DFT results

Task: estimate the DFT-PBE result for rhombohedral Pb<sub>2</sub>Zn<sub>3</sub>S<sub>4</sub>Se (R3m).
Answer: hole effective mass (harmonic mean over directions) 0.408 m_e

Task: estimate the DFT-r2SCAN result for rhombohedral ordered LiTa<sub>0.5</sub>Nb<sub>0.5</sub>O<sub>3</sub> (R-3).
Answer: electron band mass 0.63 m_e

Task: estimate the HSE06@PBE result for trigonal ordered MoS<sub>0.25</sub>Se<sub>1.75</sub> (P3m1) (biaxially strained by +1.6% in the (0001) plane, cell otherwise fixed).
Answer: computed direct band gap 1.403 eV

Task: estimate the DFT (LDA) result for W2MoReS8 (P3m1) (+4.5% shear strain between [1-100] and [0001]).
Answer: computed bandgap energy 0.00 eV

Task: estimate the GFN1-xTB (tight binding) result for orthorhombic ordered Ga<sub>0.5</sub>Al<sub>0.5</sub>P<sub>0.5</sub>As<sub>0.5</sub> (Pmm2) (uniaxial [010] strain of -2.4%).
Answer: total energy per atom referenced to zero strain 3.855 meV per atom and stress along the uniaxial loading direction (positive for tension) -2.376 GPa

Task: estimate the DFT (LDA) result for a 2D form of ordered GaTe<sub>0.5</sub>Se<sub>0.25</sub>S<sub>0.25</sub> (both in-plane lattice constants changed by -2.4%).
Answer: mean nearest-neighbour (NN) spacing 2.425 Å, separation of the outermost nuclei along the surface normal 5.218 Å, shortest center-to-vertex distance in the Te coordination polyhedron 2.583 Å and longest Te–neighbour distance in the first coordination sphere 2.607 Å

Task: estimate the MACE-MPA-0 (machine-learned potential) result for hexagonal Eu<sub>2</sub>AgCuP<sub>2</sub> (P-6m2) (remark: without LO-TO splitting).
Answer: highest phonon wavenumber at q = 0 (without LO–TO splitting) 300 cm⁻¹

Task: estimate the SCAN result for rhombohedral MgGeO<sub>3</sub> (R32) (at a pressure of 4 GPa).
Answer: computed direct band gap 3.543 eV
Experimentally, MgGeO3 (Pbca) at ambient pressure has an optical gap of 5.68 eV (polycrystal, 295 K, diffuse reflectance).

Task: estimate the DFT-PBEsol result for monoclinic ordered Ga<sub>1.5</sub>Al<sub>0.5</sub>O<sub>3</sub> (Cm) (uniaxial [010] strain of -2%).
Answer: longest Al–neighbour distance in the first coordination sphere 1.997 Å and mean ε<sub>trans</sub> 0.513 %

Task: estimate the PET-OMat-S (machine-learned potential) result for trigonal Mg<sub>6</sub>S<sub>3</sub>SeTe<sub>2</sub> (P3m1).
Answer: atomic volume 27.2 A^3/atom

Q: What does PET-OMAD-S (machine-learned potential) give for hexagonal CaCu<sub>5</sub> (P6/mmm) ((0001)-plane biaxial strain: +1%)?
A: The total energy per atom referenced to zero strain is 1.355 meV per atom and the direction-averaged in-plane stress σ<sub>ip</sub> (positive for tension) is 1.496 GPa.

Task: estimate the DFT-PBEsol result for Na3NbO8 (I-42m) (+2% biaxial strain in the (001) plane, other dimensions held).
Answer: computed direct band gap 2.621 eV

Q: What does DFT-PBE give for rhombohedral Sc<sub>2</sub>PbZrO<sub>6</sub> (R32) (remark: doubtful: it includes the strain energy of another functional's geometry)?
A: The formation enthalpy is -2.80 eV per atom.

Task: estimate the DFT (LDA) result for β-MoB.
Answer: electronic DOS in a window of about ±0.2 eV centered on the Fermi energy 0.459 states/eV per atom and mean Fermi velocity ⟨v<sub>F</sub>⟩ 5.773 10⁵ m/s

Task: estimate the PET-MAD-S 1.6 (machine-learned potential) result for Ga2InAsSb2 (P3m1).
Answer: formation enthalpy -0.23 eV per atom

Q: What does optB86b-vdW give for Ta2H (C2/m)?
A: The electronic DOS in a window of about ±0.2 eV centered on the Fermi energy is 0.532 states/eV per atom and the mean Fermi velocity ⟨v<sub>F</sub>⟩ is 5.354 10⁵ m/s.

Q: What does DFT-PBEsol give for wurtzite BP?
A: The atomic volume is 11.6 A^3/atom.
Experimentally, BP (F-43m) has a volume of 11.77 Å³/atom (diffraction).

Q: What does DFT (LDA) give for cubic PbHfO3 (Pm-3m)?
A: The Poisson's ratio ν<sub>H</sub> in the Hill approximation is 0.286, the longitudinal acoustic velocity (polycrystalline average) is 5.463 km/s, the transverse acoustic velocity v<sub>T</sub> in polycrystalline form is 2.991 km/s and the Debye characteristic temperature from elastic data is 415.9 K.

Task: estimate the DFT-PBEsol result for cubic NaSn<sub>3</sub> (Pm-3m).
Answer: compression modulus 44 GPa

Q: What does revPBE give for VTa2C3 (P-3m1)?
A: The electronic DOS in a window of about ±0.4 eV centered on the Fermi energy is 0.403 states/eV per atom.

Task: estimate the DFT-PBEsol result for tetragonal MoGeHf (I4mm).
Answer: electronic DOS in a window of about ±0.2 eV centered on the Fermi energy 0.440 states/eV per atom and mean Fermi velocity ⟨v<sub>F</sub>⟩ 3.252 10⁵ m/s

Task: estimate the r2SCAN+D3(BJ) result for orthorhombic GaB<sub>3</sub>N<sub>3</sub>As (Pmm2).
Answer: density 3.718 g/cm3, mean nearest-neighbour (NN) spacing 1.558 Å, lattice parameter a 2.839 Å, lattice constant b 6.747 Å, lattice constant c 5.109 Å and ⟨d⟩ from the Ga site to its 3 NNs 1.827 Å

Task: estimate the DFT-PBEsol result for ScCuS2 (P3m1) (-1.6% uniaxial strain along [0001]).
Answer: lattice parameter a 3.719 Å, lattice constant c 5.822 Å, density 4.111 g/cm3, mean nearest-neighbour (NN) spacing 2.316 Å, shortest center-to-vertex distance in the S coordination polyhedron 2.234 Å and longest S–neighbour distance in the first coordination sphere 2.522 Å
When unstrained ScCuS2 (P3m1) is measured, a = 3.733, c = 6.098 Å (diffraction).

Task: estimate the DFT (LDA) result for AgCu2 (P-3m1).
Answer: electronic DOS in a window of about ±0.2 eV centered on the Fermi energy 0.292 states/eV per atom and mean Fermi velocity ⟨v<sub>F</sub>⟩ 11.19 10⁵ m/s